DFT results

Compound	Symmetry	Case	Functional	Remark	Result	expt.
LaCa3Sr2Te6	C2/m, no. 12	Ba_{Sr} center, substituted fraction x = 1/6	r2SCAN meta-GGA	-	density of states within about 0.4 eV of the Fermi level 0.301 states/eV per atom	-
Bi3O4Br	P4/mmm, no. 123	Va_{Br}[0] center, 32-atom host supercell, chemical potentials taken from the elemental phases	DFT (PBEsol)	-	formation energy 2.75 eV	-
CaRbCsCl4	-	(100) slab, thickness ≈ 8 Å, Cd substituted for the outermost Ca	HSEsol	-	computed smallest direct gap 4.854 eV	-
NiSrSi2	R-3m, no. 166	-	AM05	-	density of states within about 0.4 eV of the Fermi level 0.377 states/eV per atom	-
Ru2Ba3O7	I4/mmm, no. 139	Va_{Ba}[0] center (9-fold site), 24-atom host supercell, chemical potentials taken from the elemental phases	DFT (PBEsol)	doubtful	formation energy 5.36 eV	-
VNbHf2N4	Cm, no. 8	-	OFR2	-	density of states within about 0.4 eV of the Fermi level 0.264 states/eV per atom	-
CuFe4Ni3	Cmmm, no. 65	-	WC	-	density of states within about 0.4 eV of the Fermi level 0.739 states/eV per atom; spin polarisation near the Fermi level -44.53 %; largest spin moment on one atom 2.588 μB	-
InMn4Nb	F-43m, no. 216	In_{Nb}[0] center, 24-atom host supercell, chemical potentials taken from the elemental phases	DFT (PBEsol)	-	formation energy 2.34 eV	-
PdMgSrGe2	I-4m2, no. 119	-	r2SCAN+rVV10	-	formation energy -0.65 eV/atom	-
ZnNiPd2Sc4	R-3m, no. 166	(11-20) face, 9.2 Å slab	r2SCAN meta-GGA	-	mean distance to the nearest neighbour 2.663 Å; distance between the film's outermost nuclei 7.149 Å; shortest distance between two atoms 2.568 Å	-
Ga2RhSr6	P-62m, no. 189	(10-10) face, 22.9 Å slab	HSE06 hybrid DFT	-	computed band gap 0.00 eV	-
scheelite-type VScO4	I4_1/a, no. 88	La_{V} center, substituted fraction x = 1/8	r2SCAN+D3(BJ)-ATM	-	computed widest gap near the Fermi level 2.115 eV; computed gap between filled and empty levels 0.000 eV	undoped VScO4 (I41/amd): optical gap = 3.49 eV (77 K, lowest band of the luminescence excitation spectrum)